PBE+U run on Fe2Cs4O5 in No. 15 finished: maximum local spin moment = 4.110 Bohr magnetons
WC run on corundum-type chromium(III) oxide finished: maximum local spin moment = 2.689 Bohr magnetons; vs measured: ordered moment 2.76 μB (corundum, for Cr, extrapolated to 0 K)
LDA run on MnBi2GeTe5 in No. 156 finished: maximum local spin moment = 4.016 Bohr magnetons
PBE+U run on Mn3ZnMgO8 in No. 186 finished: maximum local spin moment = 3.140 Bohr magnetons
revTPSS run on ordered Cd2MnS1.5Se1.5 in No. 156, at the lattice parameters of Cd4Zn2S3Se3 (remark: doubtful: the run may have ended in a false, metastable or unconverged electronic or spin state) finished: maximum local spin moment = 4.392 Bohr magnetons
PBEsol run on NiMgO2 in No. 166 finished: maximum local spin moment = 1.542 Bohr magnetons
PBE run on silver chromium disulfide in No. 160, ε_[1-100] = +0.75%, uniaxial finished: maximum local spin moment = 3.223 Bohr magnetons; vs measured: unstrained AgCrS2 (R3m): ordered moment 2.66 μB (for Cr, 1.5 K, neutron powder diffraction)
PBE run on Ni9Pt3Ta4 in No. 187 finished: maximum local spin moment = 0.000 Bohr magnetons
rVV10+U run on BiFeSrBaO6 in No. 216 (remark: not the ground state) finished: maximum local spin moment = 3.434 Bohr magnetons
r²SCAN run on VCuSr3O6 in No. 167 finished: maximum local spin moment = 0.000 Bohr magnetons
LDA run on VPBr, sheet, -1% biaxial strain in its plane (remark: doubtful: the smearing may have much effect on the result) finished: maximum local spin moment = 0.002 Bohr magnetons
PBE+U run on lead iron tantalate in No. 123, shear strain of +5.4% between the [110] and [001] directions (remark: not the ground state) finished: maximum local spin moment = 4.178 Bohr magnetons; vs measured: unstrained Pb2FeTaO6 (alloy, R3m): ordered moment 3.08 μB (for Fe, 10 K, neutron powder diffraction)
HSEsol run on neodymium dioxide in No. 225, under an applied pressure of 4 GPa finished: maximum local spin moment = 2.579 Bohr magnetons
r²SCAN run on MgMnVO4 in Cmcm finished: maximum local spin moment = 4.380 Bohr magnetons
PBEsol run on chromium(II) fluoride in No. 14, ε_[100] = +2.25%, uniaxial finished: maximum local spin moment = 3.459 Bohr magnetons, E(ε) − E(0) = 0.550 meV/atom, uniaxial stress (tension positive) = 0.814 GPa; vs measured: unstrained CrF2 (distorted rutile, P21/c): ordered moment 3.96 μB (for Cr)
r²SCAN run on Ni2Mg3O6 in No. 167 finished: maximum local spin moment = 1.620 Bohr magnetons
PBE run on CaNi4O8 in R-3m, -3.6% biaxial strain in the (0001) plane, other dimensions held finished: maximum local spin moment = 1.085 Bohr magnetons, E(ε) − E(0) = 33.08 meV/atom, average in-plane stress (tensile positive) = -12.21 GPa
r²SCAN run on Na4CrNi3O8 in R-3m finished: maximum local spin moment = 2.250 Bohr magnetons
r²SCAN run on NiIBr, atomically thin sheet, isotropic in-plane strain of +1% finished: maximum local spin moment = 1.466 Bohr magnetons
HSE06 run on TiVO4 in I-4m2, started as Pmn21 finished: maximum local spin moment = 0.869 Bohr magnetons
PBE+U run on Co3Ca2Sr2F14 in No. 189 finished: maximum local spin moment = 2.770 Bohr magnetons
PBE run on Sc2FeO3S in P-6m2, spins alternating (10-10) planes finished: maximum local spin moment = 3.341 Bohr magnetons
r²SCAN+rVV10 run on rhombohedral chromium tribromide, -1.5% biaxial strain in (0001), no Poisson relaxation finished: maximum local spin moment = 3.032 Bohr magnetons; vs measured: unstrained CrBr3 (rhombohedral layered, R-3): ordered moment 2.74 μB (for Cr, 6 K, neutron powder diffraction)
r²SCAN run on SrAgCrF7 in C2 finished: maximum local spin moment = 2.800 Bohr magnetons